DFT results

We ran HSE06 on a Pt-on-Li substitution in hexagonal RbLiCrO₄ (No. 173) (sublattice concentration 1/6) and found that its calculated largest energy gap near the Fermi level is 2.505 eV, its calculated E_gap (HOMO-LUMO) is 2.505 eV, its total spin moment ms of the cell is 1 Bohr magnetons and its highest spin moment of any atom is 1.008 Bohr magnetons.

We ran BEEF-vdW on F substituting for O (site 2 of 7) in BaCdP2O7 (P-1) (1 in 28) and found that its calculated largest energy gap near the Fermi level is 2.518 eV and its calculated E_gap (HOMO-LUMO) is 0.361 eV.

When an In-on-Zn substitution (next to 3 Se and 1 Te) in orthorhombic Zn₃Se₂Te (No. 21) (sublattice concentration 1/12) is calculated with LDA, the calculated largest energy gap near the Fermi level is 0.445 eV and the calculated E_gap (HOMO-LUMO) is 0.000 eV.

When monoclinic BaLaF₅ (No. 15) is calculated with HSE06, the calculated largest energy gap near the Fermi level is 9.269 eV and the calculated E_gap (HOMO-LUMO) is 9.269 eV.

When a Ca-on-Ba substitution in cubic Ba₃GeO₅ (No. 215) (sublattice concentration 1/12) is calculated with r2SCANh, the calculated largest energy gap near the Fermi level is 3.506 eV and the calculated E_gap (HOMO-LUMO) is 3.506 eV.

We ran DSH on a Li-on-Hf substitution in cotunnite hafnium(IV) oxide (sublattice concentration 1/8) and found that its calculated largest energy gap near the Fermi level is 2.993 eV and its calculated E_gap (HOMO-LUMO) is 0.000 eV. Experiment gives undoped HfO2 (monoclinic, P21/c) a band gap of 6.0 eV (approximate).

We ran HSE06 on a neutral Cd vacancy (site 1 of 2) in PbCd2Se3 (C2/c) (36-atom cell) and found that its calculated largest energy gap near the Fermi level is 0.557 eV and its calculated E_gap (HOMO-LUMO) is 0.000 eV.

When a neutral P vacancy (site 3 of 3) in InAl3P3As (Pmm2) (64-atom cell) is calculated with HSE06, the calculated largest energy gap near the Fermi level is 1.282 eV, the total spin moment ms of the cell is 1 Bohr magnetons and the highest spin moment of any atom is 0.122 Bohr magnetons.

We ran DSH on triclinic BaVSnF₆ (No. 1) and found that its calculated largest energy gap near the Fermi level is 4.318 eV, its calculated E_gap (HOMO-LUMO) is 4.318 eV and its highest spin moment of any atom is 2.406 Bohr magnetons.

When wurtzite boron monophosphide (No. 186) is calculated with CAM-B3LYP+SOC, the calculated largest energy gap near the Fermi level is 4.620 eV and the calculated E_gap (HOMO-LUMO) is 4.620 eV. Experimentally, BP (adamantine, F-43m) has a band gap of 2.0 eV (300 K).

When a neutral B-on-Al antisite in rhombohedral NdAl₃B₄O₁₂ (No. 155) (supercell of 40 atoms) is calculated with TASK (remark: doubtful), the calculated largest energy gap near the Fermi level is 1.002 eV and the calculated E_gap (HOMO-LUMO) is 0.986 eV.

When P substituting for S (site 2 of 3) in Zn8S3Se2Te3 (Pm) (1 in 6) is calculated with HSE06, the calculated largest energy gap near the Fermi level is 1.887 eV and the calculated E_gap (HOMO-LUMO) is 0.000 eV.

We ran r2SCAN on a S-on-O substitution (next to 1 Bi and 2 Mg) in monoclinic MgBi₂O₄ (No. 12) (sublattice concentration 1/16) and found that its calculated largest energy gap near the Fermi level is 2.185 eV and its calculated E_gap (HOMO-LUMO) is 2.185 eV.

We ran PBEsol on a neutral Ga-on-P antisite (site 6 of 6) in triclinic Ga₂Al₂P₃As (No. 1) (supercell of 32 atoms) (remark: doubtful: the moment doesn't fit the electron count, so bands are partly filled on this k-mesh) and found that its calculated largest energy gap near the Fermi level is 0.468 eV and its calculated E_gap (HOMO-LUMO) is 0.000 eV.

We ran HSE06 on In substituting for Zn in BaZn2O3 (Immm) (10% In) and found that its calculated largest energy gap near the Fermi level is 2.666 eV and its calculated E_gap (HOMO-LUMO) is 0.000 eV.

We ran HSE06+D3(BJ) on a Bi-on-Sn substitution (site 2 of 2) in trigonal Zr₂Sn₃S₁₀ (No. 164) (sublattice concentration 1/9) and found that its calculated largest energy gap near the Fermi level is 0.690 eV and its calculated E_gap (HOMO-LUMO) is 0.000 eV.

We ran DD-PBE0 on YScAl2N4 (R3m) and found that its calculated largest energy gap near the Fermi level is 1.156 eV and its calculated E_gap (HOMO-LUMO) is 1.156 eV.

We ran SOGGA on a neutral missing S atom (next to 2 Ag and 3 Cr) in monoclinic Ag₂Cr₃TaS₈ (No. 10) (supercell of 28 atoms) (remark: not the ground state) and found that its calculated largest energy gap near the Fermi level is 0.314 eV and its calculated E_gap (HOMO-LUMO) is 0.314 eV.

We ran HSE12 on Rb2Ag4S3 (C2/m) and found that its calculated largest energy gap near the Fermi level is 1.276 eV and its calculated E_gap (HOMO-LUMO) is 1.276 eV.

We ran revM11 on a neutral missing Cl atom in trigonal caesium hexachloroplumbate(IV) (Cs₂PbCl₆) (No. 147) (supercell of 27 atoms) (remark: doubtful) and found that its calculated largest energy gap near the Fermi level is 5.501 eV.

When neutral interstitial Ta in monoclinic VTaO₄ (No. 12) (supercell of 36 atoms) is calculated with HSE06, the calculated largest energy gap near the Fermi level is 1.212 eV, the calculated E_gap (HOMO-LUMO) is 1.212 eV, the total spin moment ms of the cell is 17 Bohr magnetons and the highest spin moment of any atom is 2.287 Bohr magnetons.

We ran r2SCAN+rVV10 on a neutral Ge-on-Si antisite in tetragonal ordered Ge₀.₈Si₀.₂ (No. 141) (supercell of 50 atoms) and found that its calculated largest energy gap near the Fermi level is 0.588 eV and its calculated E_gap (HOMO-LUMO) is 0.588 eV. Experiment gives undoped Ge0.8Si0.2 (diamond, random alloy, Fd-3m) a band gap of 0.85 eV (300 K).

We ran optB86b-vdW on Pt substituting for S (site 1 of 3) in TiS3 (P21/m) (1 in 24) and found that its calculated largest energy gap near the Fermi level is 0.370 eV and its calculated E_gap (HOMO-LUMO) is 0.370 eV. Experimentally, undoped TiS3 (P21/m) has a band gap of 1.3 eV.

We ran HSE06 on ximengite (bismuth orthophosphate) and found that its calculated largest energy gap near the Fermi level is 5.781 eV and its calculated E_gap (HOMO-LUMO) is 5.781 eV. When BiPO4 (P21/c) is measured, the band gap is 4.49 eV (powder, diffuse reflectance).

We ran SCAN+rVV10 on stannite Cu₂CdSiTe₄ and found that its calculated largest energy gap near the Fermi level is 0.598 eV and its calculated E_gap (HOMO-LUMO) is 0.598 eV.

When Sr2ZnSb2 (Cmc21) is calculated with HSE06, the calculated largest energy gap near the Fermi level is 1.023 eV and the calculated E_gap (HOMO-LUMO) is 1.023 eV.

We ran DSH on triclinic Cs₂SbSnH (No. 2) and found that its calculated largest energy gap near the Fermi level is 1.237 eV and its calculated E_gap (HOMO-LUMO) is 1.237 eV.

We ran HSE06 on a neutral missing Be atom in zinc-blende beryllium polonide (supercell of 32 atoms) and found that its calculated largest energy gap near the Fermi level is 2.033 eV and its calculated E_gap (HOMO-LUMO) is 0.000 eV.

We ran LC-ωPBE+SOC on Sc substituting for Lu (site 4 of 4) in Lu4Zr3O12 (P1) (12.5% Sc) and found that its calculated largest energy gap near the Fermi level is 11.51 eV and its calculated E_gap (HOMO-LUMO) is 11.51 eV.

We ran PBEsol on orthorhombic RaHfS₃ (No. 38) and found that its calculated largest energy gap near the Fermi level is 0.633 eV and its calculated E_gap (HOMO-LUMO) is 0.633 eV.

When a Co-on-Fe substitution in tetragonal potassium monoferrite (KFeO₂) (No. 122) (sublattice concentration 1/8) is calculated with r2SCAN+rVV10 (remark: doubtful), the calculated largest energy gap near the Fermi level is 0.972 eV.

We ran r2SCAN on a neutral Mg-on-Sc antisite (site 1 of 2) in rhombohedral MgSc₂GeO₆ (No. 146) (supercell of 40 atoms) and found that its calculated largest energy gap near the Fermi level is 5.008 eV and its calculated E_gap (HOMO-LUMO) is 0.000 eV.